HfTiCSb (P-6m2, no. 187) by r²SCAN -> volume 16.1 Å³ per atom
CaNiGeN (P4/nmm, no. 129) by r²SCAN -> volume 14.7 Å³ per atom
TiCo4Pt (F-43m) by r²SCAN -> volume 12.3 Å³ per atom
Fe2ZrI8 (C2/m, no. 12) by r²SCAN+U+rVV10 -> volume 39.0 Å³ per atom
Hf2ZrIr3 (Cmmm, no. 65) by r²SCAN -> volume 17.6 Å³ per atom
Li2Cu2ZrSe4 (C2/m, no. 12) by r²SCAN -> volume 19.4 Å³ per atom
K4BiNp3S8 (R-3m, no. 166) by r²SCAN+rVV10 -> volume 27.0 Å³ per atom
Rb2NaYbF6 (R-3) by r²SCAN -> volume 16.9 Å³ per atom
ScZr2NiIr2Al3 (Amm2, no. 38) by r²SCAN -> volume 16.7 Å³ per atom
YRe4Si2 (P42/mnm) by r²SCAN -> volume 16.0 Å³ per atom
C6H14N8O10S (C2/c, no. 15) by r²SCAN+rVV10 -> volume 8.7 Å³ per atom; vs lab value: volume 9.13 Å³/atom (150 K, diffraction)
NaCeIn2Cl6 (C2/m) by r²SCAN+U -> volume 30.5 Å³ per atom
YMnGaO5 (Pbam, no. 55) by r²SCAN+U -> volume 10.9 Å³ per atom
RbEuMnO3 (Cmcm) by r²SCAN+U -> volume 18.5 Å³ per atom
TlNpWO6 (Cm, no. 8) by r²SCAN+U -> volume 17.8 Å³ per atom
AgV4Se8 (C2/m, no. 12) by r²SCAN -> volume 21.5 Å³ per atom